Calculated properties

According to PBE, orthorhombic Mg3Cd2O5 (space group Immm, no. 71) has a polycrystalline shear modulus in the Voigt-Reuss-Hill approximation of 71.15 GPa and a polycrystalline Young's modulus (Hill) of 182.0 GPa.
According to SevenNet-0 (machine-learned potential), cubic ZrP (zirconium monophosphide) (space group Fm-3m, no. 225) has a polycrystalline shear modulus in the Voigt-Reuss-Hill approximation of 58.54 GPa, a polycrystalline Young's modulus (Hill) of 154.7 GPa, a c11 of 300.2 GPa, a c12 of 65.97 GPa, a c44 of 35.33 GPa and a Poisson's ratio (Voigt–Reuss–Hill average) of 0.321.
According to AM05, rhombohedral MgGeN2 (magnesium germanium nitride) (space group R3m, no. 160) has a polycrystalline shear modulus in the Voigt-Reuss-Hill approximation of 64.49 GPa, a polycrystalline Young's modulus (Hill) of 165.4 GPa, a c11 of 234.6 GPa, a c12 of 86.04 GPa, a c13 of 52.28 GPa and a c33 of 289.4 GPa.
According to SevenNet-0 (machine-learned potential), rhombohedral Cd2GeSiO6 (space group R3, no. 146) has a polycrystalline shear modulus in the Voigt-Reuss-Hill approximation of 46.81 GPa, a polycrystalline Young's modulus (Hill) of 127.3 GPa, a c11 of 286.2 GPa, a c12 of 136.9 GPa, a c13 of 85.36 GPa and a c33 of 210.2 GPa.
At the PBEsol level, cubic AlSb (aluminum antimonide) (space group Pa-3, no. 205) shows a polycrystalline shear modulus in the Voigt-Reuss-Hill approximation of 30.17 GPa, a polycrystalline Young's modulus (Hill) of 76.27 GPa, a c11 of 91.00 GPa, a c12 of 35.24 GPa, a c44 of 31.81 GPa and a Poisson's ratio (Voigt–Reuss–Hill average) of 0.264. In experiments on AlSb (F-43m), the shear modulus is 31.9 GPa and the Poisson's ratio is 0.26 (polycrystal, 298 K). In experiments on AlSb (zincblende, F-43m), the Young's modulus is 79.4 GPa (isotropic polycrystal average).
At the MACE-MPA-0 (machine-learned potential) level, InCuGa2O4 (space group P-6m2) shows a polycrystalline shear modulus in the Voigt-Reuss-Hill approximation of 55.42 GPa, a polycrystalline Young's modulus (Hill) of 145.0 GPa, a c11 of 217.0 GPa, a c12 of 87.63 GPa, a c13 of 53.70 GPa and a c33 of 318.6 GPa.
At the Stillinger-Weber (force field) level, monoclinic Hg2Zn2STe3 (space group Pm, no. 6) shows a polycrystalline shear modulus in the Voigt-Reuss-Hill approximation of 17.26 GPa, a polycrystalline Young's modulus (Hill) of 46.99 GPa, a Poisson's ratio (Voigt–Reuss–Hill average) of 0.361, a longitudinal acoustic velocity (polycrystalline average) of 3.382 km/s, an aggregate shear-wave velocity VS of 1.575 km/s and a Debye temperature ΘD from the average sound velocity of 173.4 K.
At the GFN1-xTB (tight binding) level, monoclinic GaB3P4 (space group Cm, no. 8) shows a polycrystalline shear modulus in the Voigt-Reuss-Hill approximation of 80.94 GPa, a polycrystalline Young's modulus (Hill) of 199.1 GPa, a Poisson's ratio (Voigt–Reuss–Hill average) of 0.230, a Vickers hardness (empirical model) of 12.22 GPa, a longitudinal acoustic velocity (polycrystalline average) of 8.447 km/s and an aggregate shear-wave velocity VS of 5.003 km/s.
At the PET-MAD-S 1.6 (machine-learned potential) level, ZrVSi2 (space group R-3m) (remark: doubtful: it relaxed to a cell whose proportions differ from the given one's by over 8%) shows a polycrystalline shear modulus in the Voigt-Reuss-Hill approximation of 81.21 GPa, a polycrystalline Young's modulus (Hill) of 202.4 GPa, a c11 of 245.4 GPa, a c12 of 63.37 GPa, a c13 of 100.1 GPa and a c33 of 180.8 GPa.
At the PBEsol level, rock-salt PbTe (space group Fm-3m) shows a polycrystalline shear modulus in the Voigt-Reuss-Hill approximation of 27.57 GPa, a polycrystalline Young's modulus (Hill) of 68.74 GPa, a c11 of 126.9 GPa, a c12 of 4.40 GPa and a c44 of 15.08 GPa. Experiment gives it a shear modulus of 22.6 GPa, a Young's modulus of 56.9 GPa, a C11 of 105.3 GPa (single crystal, 300 K), a C12 of 8 GPa (cubic) and a C44 of 13.43 GPa (rock salt, 300 K).
At the SevenNet-0 (machine-learned potential) level, cubic TiNbFe4 (space group F-43m, no. 216) shows a polycrystalline shear modulus in the Voigt-Reuss-Hill approximation of 52.98 GPa, a polycrystalline Young's modulus (Hill) of 140.8 GPa, a c11 of 201.0 GPa, a c12 of 105.5 GPa, a c44 of 56.80 GPa and a Poisson's ratio (Voigt–Reuss–Hill average) of 0.329.
According to MACE-MPA-0 (machine-learned potential), orthorhombic BiVO4 (bismuth vanadate) (space group Cmmm, no. 65) (remark: doubtful: it relaxed to a cell whose proportions differ from the given one's by over 8%) has a polycrystalline shear modulus in the Voigt-Reuss-Hill approximation of 70.08 GPa and a polycrystalline Young's modulus (Hill) of 184.1 GPa.
According to PET-OMAD-S+D3(BJ) (machine-learned potential), tetragonal Ga2AlN3 (space group I-4m2, no. 119) has a polycrystalline shear modulus in the Voigt-Reuss-Hill approximation of 103.9 GPa, a polycrystalline Young's modulus (Hill) of 264.3 GPa, a c11 of 362.3 GPa, a c12 of 65.37 GPa, a c13 of 152.4 GPa and a c33 of 272.1 GPa.
According to PET-MAD-S 1.6 (machine-learned potential), trigonal LaScAlN3 (space group P3m1, no. 156) has a polycrystalline shear modulus in the Voigt-Reuss-Hill approximation of 82.51 GPa, a polycrystalline Young's modulus (Hill) of 212.3 GPa, a c11 of 268.9 GPa, a c12 of 122.6 GPa, a c13 of 84.05 GPa and a c33 of 381.6 GPa.
At the PET-OMat-S+D3(BJ) (machine-learned potential) level, tetragonal Sc2InAlN4 (space group P4/mmm, no. 123) shows a polycrystalline shear modulus in the Voigt-Reuss-Hill approximation of 136.2 GPa, a polycrystalline Young's modulus (Hill) of 329.8 GPa, a c11 of 411.5 GPa, a c12 of 72.46 GPa, a c13 of 106.9 GPa and a c33 of 320.4 GPa.
At the GFN1-xTB (tight binding) level, tetragonal AlGa4As5 (space group I-4, no. 82) shows a polycrystalline shear modulus in the Voigt-Reuss-Hill approximation of 27.26 GPa, a polycrystalline Young's modulus (Hill) of 69.44 GPa, a Poisson's ratio (Voigt–Reuss–Hill average) of 0.274, a Vickers hardness (empirical model) of 4.117 GPa, a longitudinal acoustic velocity (polycrystalline average) of 4.269 km/s and an aggregate shear-wave velocity VS of 2.384 km/s.